{"compound": "orthorhombic Na3 P1 S4", "space_group": "Pmn2_1", "system": "using the Ag3PS4 cell parameters", "experiment": "unstrained Na3 P1 S4 (P-421c): highest zone-centre phonon = 570 cm⁻¹ (powder, 100 K, Raman)", "method": "HSE06", "remark": "without LO-TO splitting", "top optical phonon [cm-1]": 601}
{"compound": "tetragonal Ag1 Cs1 S1", "space_group": "P4/nmm", "method": "r2SCAN0", "volume [Å³/atom]": 27.9}
{"compound": "ScTiFe2Re2", "space_group": "Imm2", "method": "PBEsol+SOC", "net moment [μB/atom]": 0.53}
{"compound": "rhombohedral ordered Zn0.5Mg0.5Se0.25Te0.75", "space_group": "R3m", "system": "under uniaxial strain of +1% in the [11-20] direction", "method": "HSE06", "remark": "without LO-TO splitting", "top optical phonon [cm-1]": 289}
{"compound": "trigonal La1 Pt2 Sr1 Zn2", "space_group": "P-3m1", "method": "HSE06", "remark": "without LO-TO splitting", "top optical phonon [cm-1]": 185}
{"compound": "trigonal Hf2 Se4 Ta1 Te2", "space_group": "P3m1", "system": "under uniaxial strain of -1% in the [1-100] direction", "method": "LDA", "density of states within about 0.2 eV of the Fermi level [states/eV per atom]": 0.394}
{"compound": "trigonal In2 Mg2 S2 Se3", "space_group": "P-3m1", "method": "DD-RSH-CAM", "calculated band gap [eV]": 2.05}
{"compound": "Mo3Al", "space_group": "Immm", "method": "MACE-MPA-0 (machine-learned potential)", "lowest optical phonon at the zone centre (negative if imaginary) [cm⁻¹]": 138.7}